Benchmark for Cs3Au2Br11 (P21/c)

Volume
- calculated, r²SCAN+rVV10: 34.62 Å³/atom
- expt.: 35.62 Å³/atom (diffraction)